We ran MS0 on a selenium atom occupying a bismuth lattice site in MgAgBi [P4/nmm, tetragonal] (1 in 8) (remark: doubtful: it includes the strain energy of another functional's geometry) and found that its energy of substitution is -0.36 eV.

We ran AM05 on Mg₂ZrO₄ [C2/m, monoclinic] and found that its electron effective mass m* is 0.92 mₑ.

Measurements on FeNi4 (Fm-3m) find a work function of 5 eV. We ran DFT-PBEsol on the (100) surface plane of FeNi₄ [C2/m, monoclinic] (7.1 Å film) and found that its vacuum work function is 4.91 eV.

When a vanadium atom occupying a cobalt lattice site in C15 NbCo₂ [Fd-3m, cubic] (1 in 16) is calculated with BEEF-vdW (remark: doubtful: the average over energy may be far from the value at the Fermi level itself, and can even change the other way), the N(E) within ~0.4 eV of EF is 1.531 states/eV per atom.

We ran vdW-DF3-opt1 on the (110) surface plane of LaYRuCu [F-43m, cubic] (9.8 Å film) and found that its calculated band gap Eg is 0.00 eV.

As measured, BaAu5 (P6/mmm) has a volume of 21.23 Å³/atom (diffraction). When BaAu₅ [P6/mmm, hexagonal] is calculated with DFT (r2SCAN), the volume per atom is 23.2 A^3/atom.

When a neutral vacant hafnium site in ScHfN [P3m1, trigonal] (27-atom cell) is calculated with optB88-vdW, the N(E) within ~0.4 eV of EF is 0.741 states/eV per atom.

We ran hybrid DFT (HSE06) on the (11-20) surface plane of Be₆NiZn [R-3m, rhombohedral] (7.3 Å film) (remark: doubtful: it includes the strain energy of another functional's geometry) and found that its surface energy is 1.77 J/m^2.